Computed values

ZnLiSb [No. 129], ε$_{biax}$ = +0.5% in the (100) plane by DFT (PBE) → V/N 21 Å^3/atom
MnFe2 [C2/m], -2.25% uniaxial strain along [100], other dimensions held by DFT (PBEsol) (remark: doubtful) → magnetic moment 0.0 Bohr magnetons per atom
NiPdPtCo [No. 47] by EAM (force field) → V/N 13 Å^3/atom
Al$_{8}$P$_{4}$Sb$_{3}$As [No. 160], ε$_{biax}$ = -3% in the (0001) plane by DFT (LDA) (remark: doubtful: the gap is so narrow that the bands may be crossed or inverted) → computed minimum direct band gap 0.108 eV
ordered Sn$_{0.2}$Si$_{0.8}$C [No. 160], ε$_{biax}$ = +3% in the (0001) plane by WC → m$_{e}$* 0.36 m₀
CuAuI$_{2}$ [No. 160] by PET-OMat-S (machine-learned potential) → lowest ω$_{opt}$(Γ) (< 0 if imaginary) 19.42 cm⁻¹
Mn$_{2}$LaGe$_{2}$ [No. 139], ε$_{biax}$ = -3% in the (001) plane by MACE-MPA-0 (machine-learned potential) → V/N 18 Å^3/atom
Hf$_{2}$TiSi$_{6}$ [No. 21] by DFT (PBE) → enthalpy of formation -0.5 eV atom⁻¹
Pd$_{4}$DyLi [No. 216], ε$_{biax}$ = -0.75% in the (001) plane by PET-OMat-S (machine-learned potential) → V/N 18 Å^3/atom
TlSc$_{2}$PAs$_{2}$ [No. 187] by DFT (PBEsol) → V/N 27 Å^3/atom
PdMnGe [No. 189], spin polarisation off by DFT (r2SCAN) → DOS within ~0.4 eV of E$_{F}$ 1.277 states/eV per atom, total energy relative to the ferromagnetically initialized calculation 2118 meV per Mn atom
LaAs$_{3}$O$_{8}$ [No. 8], under 3 GPa by DFT (LDA) → V/N 11 Å^3/atom
InS [P-6m2] by GW (G0W0 from PBEsol) → computed VBM–CBM gap 1.3 eV [expt.: InS (orthorhombic, Pnnm): band gap = 2.11 eV (single crystal, 10 K, optical absorption)]
ordered Al$_{0.25}$In$_{0.75}$Bi [No. 215] by DFT (PBEsol) (remark: doubtful) → polycrystalline longitudinal sound velocity 2.806 km s⁻¹, polycrystalline transverse sound velocity 1.359 km s⁻¹, Debye temperature Θ$_{D}$ from the average sound velocity 136.0 K
LuVS4 [I41/amd] by PET-OMat-S+D3(BJ) (machine-learned potential) → c$_{44}$ 24.57 GPa, Poisson's ratio (Voigt–Reuss–Hill average) 0.347, polycrystalline longitudinal sound velocity 4.723 km s⁻¹, polycrystalline transverse sound velocity 2.286 km s⁻¹, Debye temperature Θ$_{D}$ from the average sound velocity 270.9 K
Al$_{2}$TaTi [No. 12], uniaxially strained by -0.75% along [010] by MACE-MPA-0 (machine-learned potential) → V/N 16 Å^3/atom
NiAs-type ZrTe by MACE-MPA-0 (machine-learned potential) → lowest ω$_{opt}$(Γ) (< 0 if imaginary) 127.8 cm⁻¹
L12 Pd$_{3}$Mn by SevenNet-0 (machine-learned potential) → shear modulus (VRH average) 36.91 GPa, Hill Young's modulus E$_{H}$ 97.65 GPa, c$_{11}$ 115.8 GPa, c$_{12}$ 79.89 GPa, c$_{44}$ 59.52 GPa
InGaN2 [P-4m2] by DFT (r2SCAN) → lowest ω$_{opt}$(Γ) (< 0 if imaginary) 147.4 cm⁻¹
Sb4Se3SI4 [Pm], +2% uniaxial strain along [100] by PBE+D3(BJ) → maximum first-shell Se–neighbour separation r$_{max}$ 2.804 Å, average strain perpendicular to the loading direction -0.388 %
Al$_{3}$Ga$_{3}$AsSb$_{5}$ [No. 156] by PET-OMAD-S (machine-learned potential) (remark: without LO-TO splitting) → highest Γ-point phonon frequency 346 cm⁻¹
CuZn2GaS4 [I-42m], +2% uniaxial strain along [001] by DFT (PBEsol) → V/N 19 Å^3/atom [expt.: unstrained CuZn2GaS4 (I-42m): volume = 19.03 Å³/atom (299 K, diffraction)]
SnInAg$_{9}$Au [No. 99], uniaxially strained by -1% along [001] by DFT (r2SCAN) → unit-cell edge length a 4.232 Å, c 12.16 Å, crystallographic density D$_{x}$ 10.68 g/cc, ⟨d$_{NN}$⟩ 2.913 Å, d$_{min}$(Sn–first shell) 2.952 Å, maximum first-shell Sn–neighbour separation r$_{max}$ 2.993 Å
GaIn$_{5}$N$_{6}$ [No. 156], uniaxially strained by -0.5% along [0001] by DFT (PBE) → unit-cell edge length a 3.529 Å, c 17.08 Å, crystallographic density D$_{x}$ 6.564 g/cc, ⟨d$_{NN}$⟩ 2.125 Å, d$_{min}$(In–first shell) 2.159 Å, maximum first-shell In–neighbour separation r$_{max}$ 2.202 Å
CuPt-ordered Ga$_{0.5}$Al$_{0.5}$As [No. 160], uniaxially strained by -1.5% along [0001] by DFT (PBEsol) (remark: without LO-TO splitting) → highest Γ-point phonon frequency 365 cm⁻¹
α-PbO [P4/nmm] by GW (G0W0 from PBE) → computed VBM–CBM gap 1.8 eV [expt.: band gap = 1.9 eV (tetragonal, indirect)]
MoVC$_{2}$ [No. 123] by DFT (PBE) → DOS within ~0.2 eV of E$_{F}$ 0.569 states/eV per atom, Fermi-surface average of v$_{F}$ 5.359 10⁵ m/s, shear modulus (VRH average) 194.3 GPa, Hill Young's modulus E$_{H}$ 484.4 GPa, c$_{11}$ 570.5 GPa, c$_{12}$ 232.3 GPa
Ru6GeAs [R-3m] by PW91 → computed VBM–CBM gap 0.0 eV
MgCuO2 [P3m1, trigonal], P3m1 order with 25% unlike pairs by DFT (LDA) → magnetic moment 0.0 Bohr magnetons per atom
ordered GeS$_{1.5}$Se$_{0.5}$ [No. 156] by PET-OMAD-S+D3(BJ) (machine-learned potential) (remark: without LO-TO splitting) → highest Γ-point phonon frequency 399 cm⁻¹
Bi$_{2}$AlSc [No. 166] by DFT (PBE) → V/N 27 Å^3/atom
Cr4S3OBr4, sheet, +2% biaxial strain in its plane by HSE03 → max. atomic spin moment m$_{s}$ 3.113 Bohr magnetons